Computed values

compound; space group; functional; volume [Å³ per atom]; experiment
tetragonal intermetallic Nd2Rh2In; P4/mbm, tetragonal; r2SCAN; 23; -
tetragonal rubidium plutonium fluoride Rb4PuF10; P4/m, tetragonal; r2SCAN; 20; -
AgCu4F8; C2/m; r2SCAN; 15; -
monoclinic gadolinium niobium oxide Gd3NbO7; Pc, monoclinic; r2SCAN; 14; -
monoclinic intermetallic Ba5Zn5Ga2; C2/m, monoclinic; r2SCAN; 33; -
CaCuO2; Cmmm; r2SCAN+U; 12; -
monoclinic intermetallic SrBi2; P21/m, monoclinic; r2SCAN+rVV10; 34; -
rhombohedral intermetallic Ba8RhPt3; R-3m, rhombohedral; r2SCAN+rVV10; 44; -
orthorhombic Ca3SiO; Pnma, orthorhombic; r2SCAN; 21; volume 20.98 Å³/atom (diffraction)
orthorhombic intermetallic La3Zn4Ga4; Immm, orthorhombic; r2SCAN; 22; -
tetragonal calcium nickel palladium antimonide Ca2Ni3PdSb4; P-4m2, tetragonal; r2SCAN; 20; -
orthorhombic barium strontium iron oxide BaSrFeO4; Cmcm, orthorhombic; r2SCAN+U; 14; -